Simulation summary

## Yb₂MgSi₂ in P4/mbm
r2SCAN results
volume per atom: 21.7 Å^3/atom

## Mg3NF3 in Pm-3m
r2SCAN results
volume per atom: 10.6 Å^3/atom
expt.: volume 10.71 Å³/atom (diffraction)

## BaCu₄TiO(PO₄)₄ in P42₁2
r2SCAN results
volume per atom: 12.2 Å^3/atom
expt.: volume 12.16 Å³/atom (294 K, diffraction)

## NH₄Be₂(BO₃)F₂ in R3
r2SCAN+rVV10 results
volume per atom: 8.2 Å^3/atom

## HfMoP in P-62m
r2SCAN results
volume per atom: 15.6 Å^3/atom

## Ba₆PtRu₂O₁₂Cl₂ in P-3m1
r2SCAN results
volume per atom: 19.4 Å^3/atom
expt.: volume 19.04 Å³/atom (diffraction)

## Ba6Ru2ON6 in R-3
r2SCAN results
volume per atom: 21.5 Å^3/atom

## NaSnN in P63mc
r2SCAN+rVV10 results
volume per atom: 17.2 Å^3/atom
expt.: volume 17.44 Å³/atom (220 K, diffraction)